At the r2SCAN+D4 level, In₂Al₄P₃As₃ [P3m1] shows a volume of 23.2 Å3/atom.
At the DFT-PBEsol level, CdHg₂SSe₂ [Cmc2₁] shows a VRH shear modulus G of 14.65 GPa, an E_Hill of 40.32 GPa, a Hill-averaged Poisson ratio of 0.376, a polycrystalline P-wave velocity of 3.219 km s⁻¹, a polycrystalline transverse sound velocity of 1.436 km s⁻¹ and a Debye characteristic temperature from elastic data of 160.0 K.
According to DFT-PBEsol, Hf₃NbCN₃ [P4/mmm] has a resistivity ρ at 300 K of 17.5 micro-ohm cm.
According to SevenNet-l3i5 (machine-learned potential), AsPO4 [Cmcm] (remark: without LO-TO splitting) has a highest phonon wavenumber at q = 0 (without LO–TO splitting) of 996 cm⁻¹.
At the PET-MAD-S 1.6 (machine-learned potential) level, FrBiF6 [R-3] shows an E_f of -2.44 eV per atom.
According to DFT-PBEsol, Sr₂BaGa [P4mm] has a Debye characteristic temperature from elastic data of 165.2 K.
According to HISS, rhombohedral LN [R3c] ([0001]–[11̄00] shear strain: +3.6%) has a calculated bandgap energy of 5.76 eV. Measurements on unstrained LiNbO3 (trigonal, R3c) find a band gap of 4.0 eV.
According to DFT-PBEsol, Co₃PtSi₄ [R3] has a calculated bandgap energy of 0.00 eV.
According to PET-MAD-S 1.6 (machine-learned potential), Cs₂PoI₆ [I4/m] ((001) in-plane biaxial strain of +3%) has a volume of 48.7 Å3/atom. Experimentally, unstrained Cs2PoI6 (Fm-3m) has a volume of 45.52 Å³/atom (diffraction).
At the PET-MAD-S 1.6 (machine-learned potential) level, AlSiCN [P3m1] (8 GPa) shows a Tr(κ_L)/3 at 300 K of 332.0 W m-1 K-1, a lattice thermal conductivity perpendicular to the c axis at 300 K of 364.1 W m-1 K-1, a lattice contribution to the c-axis thermal conductivity at 300 K of 267.9 W m-1 K-1 and an isotropic average of the lattice thermal conductivity tensor at 300 K in the absence of isotopic disorder of 343.0 W m-1 K-1.
According to DFT-HSE06, NbAl [P2₁/m] has a calculated bandgap energy of 0.00 eV.
According to HISS+SOC, ordered InAs₀.₆Sb₀.₄ [Imm2] has a calculated lowest direct bandgap of 0.152 eV. When InAs0.6Sb0.4 (random alloy without CuPt ordering, F-43m) is measured, the band gap is 0.12 eV (film, 13 K, photoluminescence).